First-principles data

r²SCAN+D4 gives Li4YP2 (R-3m) a volume of 15.5 Å³ per atom.
r2SCAN meta-GGA gives rhombohedral Rb-Au-Sn compound Rb4Au7Sn2 (R-3m) a volume of 30.4 Å³ per atom. Experimentally, it has a volume of 29.88 Å³/atom (diffraction).
r²SCAN+rVV10 gives monoclinic TaSb3O8 (Pc) a volume of 13.1 Å³ per atom.
r2SCAN meta-GGA gives orthorhombic Th-Zn-Ga compound Th4ZnGa3 (Imm2) a volume of 25.6 Å³ per atom.
r2SCAN meta-GGA gives MgBe2 (P6/mmm) a volume of 12.6 Å³ per atom.
r²SCANh gives orthorhombic Ti3SnO8 (titanium tin oxide) (Cmmm) a volume of 10.7 Å³ per atom.
r2SCAN meta-GGA gives hexagonal hafnium mononitride (HfN) (P6_3/mmc) a volume of 11.6 Å³ per atom. When HfN (Fm-3m) is measured, the volume is 11.53 Å³/atom (diffraction).
r2SCAN meta-GGA predicts that cubic Ca6ZrS8 (calcium zirconium sulfide) (Fm-3m) has a volume of 24.1 Å³ per atom.